B1 N2 Sc1 [Cm, monoclinic] by GGA-PBEsol -> average volume per atom 9.4 Å³/atom
BAs [P63/mmc], +0.5% biaxial strain in the (0001) plane by GFN1-xTB (tight binding) -> lowest ω_opt(Γ) (< 0 if imaginary) -196.4 cm-1
ordered In0.5Ga0.5Se [P6_3mc, hexagonal] by rVV10 -> lowest ω_opt(Γ) (< 0 if imaginary) 17.11 cm-1
Li5MnO4 (lithium manganese oxide) [Aea2, orthorhombic] by r²SCAN -> largest atomic spin magnetic moment 3.570 μ_B
Ge1 N2 Zn1 [P3m1, trigonal] by GGA-PBEsol -> formation enthalpy -0.13 eV/atom
D022 NbPd3 [I4/mmm, tetragonal], -0.8% isotropic strain within the (100) plane by r²SCAN -> average volume per atom 15.2 Å³/atom [experiment: unstrained NbPd3 (I4/mmm): volume 14.90 Å³/atom (diffraction)]
HfTaNb4N6 (hafnium tantalum niobium nitride) [Pm, monoclinic] by r²SCAN -> cell length a 2.994 Å, unit-cell edge length b 5.563 Å, c lattice constant 7.918 Å, density 10.45 g/cm^3, ⟨dNN⟩ 2.197 Å, lattice parameter β (conventional cell) 100.9 °
Ge5 S7 Sn2 [C2/m, monoclinic] by GGA-PBEsol -> ⟨d⟩ from the S site to its 6 NNs 2.736 Å
GaAl2AsSb2 [Pm] by GGA-PBE -> hole effective mass (harmonic mean over directions) 0.258 m₀, GH 31.81 GPa, Young's modulus (Voigt–Reuss–Hill average) 79.34 GPa, VRH Poisson's ratio 0.247, estimated Vickers hardness (empirical correlation) 4.803 GPa
CdNiO2 [Fd-3m] by PW91 -> largest atomic spin magnetic moment 1.516 μ_B
Fe3Co2Ni intermetallic [P4/mmm, tetragonal], +1.5% isotropic strain within the (001) plane by GGA-PBE -> strain along the (001) plane normal -2.330 %
willemite-II Si3N4 [I-43d] by HSE -> theoretical minimum vertical band gap 5.691 eV [experiment: Si3N4 (Fd-3m): band gap 5.05 eV]
HfVO4 (hafnium vanadium oxide) [Cmmm, orthorhombic], uniaxial strain ε = -1% along [001] by GGA-PBE -> longest Hf–X distance (X = first-shell neighbor) 2.103 Å, mean strain normal to the load axis 0.376 %
Cd1 Ge1 O4 Zn1 [Pmc2_1, orthorhombic] by CHGNet 0.3.0 (machine-learned potential) -> lowest ω_opt(Γ) (< 0 if imaginary) 50.22 cm-1
C5 Ge1 Si4 Sn2 [Cm, monoclinic], sheared by +4.5% between the [010] and [100] axes by r²SCAN -> elastic strain energy 8.319 meV atom⁻¹, τ 4.345 GPa
ordered In0.5Al1.5O3 [R3, rhombohedral], +2% isotropic strain within the (0001) plane by LDA -> theoretical minimum vertical band gap 3.635 eV